When TiTlSn (P21/m) is calculated with r2SCAN, the atomic volume is 24.4 A^3/atom. When KLiCrO4 (I-4) is calculated with r2SCAN, the atomic volume is 17.4 A^3/atom. Experimentally, KLiCrO4 (Pna21) has a volume of 15.01 Å³/atom (diffraction).